Simulation summary

In7PAs6 (R3m) (at 6 GPa) was studied in HSE06, where its calculated smallest direct gap equals 0.985 eV.
Within LDA, LiRhS2 (P-3m1) (+3% shear strain between [0001] and [1-100]) is found to have a calculated smallest direct gap of 0.993 eV.
MgZn₄Se₂Te₃ (R3m) was studied in PBEsol, where its calculated smallest direct gap equals 0.627 eV.
Within SOGGA, Na₂ScO₆Cl (R-3) is found to have a calculated smallest direct gap of 1.114 eV.
cubic perovskite RbTaO₃ (lattice fixed to that of KTaO₃) was studied in HSE06, where its calculated smallest direct gap equals 3.898 eV.
Within mBEEF, K2AcSbS4 (P2/m) is found to have a calculated smallest direct gap of 2.012 eV.
high-temperature hexagonal BaAl₂O₄ (uniaxial [1-100] strain of +1.5%, laterally clamped) was studied in B3LYP+SOC, where its calculated smallest direct gap equals 5.947 eV, its energy relative to the unstrained cell equals 1.523 meV/atom and its uniaxial stress, positive in tension equals 2.115 GPa. As measured, unstrained BaAl2O4 (P63) has a band gap of 5.8 eV (approximate).
Within LDA, Au₂In₂TeSe₃ (C2) is found to have a calculated smallest direct gap of 0.615 eV.
Within LDA, orthorhombic SiS₂ (uniaxial [100] strain of -1.5%, laterally clamped) is found to have a calculated smallest direct gap of 3.124 eV.
K3Zn2F7 (I4/mmm) (+0.8% biaxial strain in the (100) plane) was studied in r2SCAN50, where its calculated smallest direct gap equals 12.03 eV.
ordered In₀.₅Ga₀.₅N (I-42d) (-0.5% (001) biaxial strain) was studied in r2SCAN0, where its calculated smallest direct gap equals 2.431 eV. In experiments on In0.5Ga0.5N (alloy, wurtzite, P63mc), the band gap is 1.75 eV (film, 295 K, optical absorption).
Cu₂InGaS₄ (I-4) (under uniaxial strain of +0.75% in the [110] direction) was studied in LDA, where its calculated smallest direct gap equals 0.299 eV.
BaV₂O₆ (Pbam) was studied in HSE06, where its calculated smallest direct gap equals 3.629 eV.
ThOsH₆ (R-3m) (at a pressure of 2 GPa) was studied in HSE06, where its calculated smallest direct gap equals 3.695 eV.
Within r2SCAN+D3(BJ), In₂S₃ (C2/m) is found to have a calculated smallest direct gap of 1.212 eV. When In2S3 (β, I41/amd) is measured, the smallest direct gap is 2.0 eV (300 K, optical).
MgZn₂WO₆ (R3) was studied in QSGW, where its calculated smallest direct gap equals 5.687 eV.
Within HSE06, In₂Al₅As₆Sb (R3m) is found to have a calculated smallest direct gap of 0.388 eV.
Within GLLB-SC, BaSrSc₂Te₆ (Cm) is found to have a calculated smallest direct gap of 2.213 eV.
CsGaSe₂ (C2/c) (at a pressure of 1.5 GPa) was studied in HSE06, where its calculated smallest direct gap equals 3.755 eV.
Within MS-PBEl, Ag₂InGaSe₂Te₂ (C2) is found to have a calculated smallest direct gap of 0.342 eV.
Within PBEsol, Ag₂InBSe₄ (I-4) is found to have a calculated smallest direct gap of 0.636 eV.
Mg₂GaBiO₆ (R3) was studied in QSGW, where its calculated smallest direct gap equals 4.000 eV.
monoclinic In₂Ge₂O₇ was studied in HSE06, where its calculated smallest direct gap equals 3.869 eV. In the lab, it shows a band gap of 4.43 eV.
Within PBEsol+D3, InGa3Te3S (P3m1) is found to have a calculated smallest direct gap of 0.424 eV.